Simulation summary

Calculations on AlPoI(100) surface in P2_1/c, No. 14 with r²SCAN+rVV10 yield an IP of 6.02 eV.

Calculations on the (101) surface plane of CsSrMgF5 (cesium strontium magnesium fluoride) in P4/nmm, No. 129 with r²SCAN+rVV10 yield an IP of 7.19 eV.

Calculations on the (0001) surface plane of MgSe (magnesium selenide) in P6_3/mmc, No. 194 with r²SCAN yield an IP of 5.85 eV.

With r²SCAN, we obtain for the (0001) surface plane of Al4V7O16 (aluminum vanadium oxide) in R-3m, No. 166 an IP of 4.13 eV.

With r²SCAN+rVV10, we obtain for orthorhombic ZnSiN2(110) surface in Pna2_1, No. 33 an IP of 5.07 eV.

Calculations on the (100) surface of AgInGeSe2S2 in C2 with r²SCAN yield an IP of 6.31 eV.

Calculations on AlAsO3(0001) surface in P6_322, No. 182 with r²SCAN+rVV10 yield an IP of 6.08 eV.

With r²SCAN+rVV10, we obtain for the (100) surface plane of Sc3GaO6 (scandium gallium oxide) in P2_1/m, No. 11 an IP of 6.78 eV.

Calculations on AgAu2Sc2InO6(31-2) surface in C2/m, No. 12 with r²SCAN yield an IP of 5.31 eV.

With r²SCAN, we obtain for Cs2KYH4F2(110) surface in I4/mmm, No. 139 an IP of 3.92 eV.

With r²SCAN+rVV10, we obtain for the (11-20) surface plane of ZnSnP2 (zinc tin phosphide) in R3m, No. 160 an IP of 5.11 eV. When ZnSnP2 (I-42d) is measured, the ionisation energy is 5.2 eV.

With r²SCAN, we obtain for the (0001) surface plane of NaY2Al7C7 (sodium yttrium aluminum carbide) in P-6m2, No. 187 an IP of 1.59 eV.

Calculations on the (100) surface plane of Cs2Y2Ti3O10 (cesium yttrium titanium oxide) in P2_1/c, No. 14 with r²SCAN+U+rVV10 yield an IP of 2.89 eV.

Calculations on the (201) surface plane of La2BeAl2O7 (lanthanum beryllium aluminum oxide) in P-42_1m, No. 113 with r²SCAN yield an IP of 5.93 eV.

With r²SCAN, we obtain for AgInSiS4(100) surface in I-4, No. 82 an IP of 6.57 eV.

With r²SCAN, we obtain for the (100) surface plane of CaMo2O7 (calcium molybdenum oxide) in P2_1, No. 4 an IP of 7.60 eV.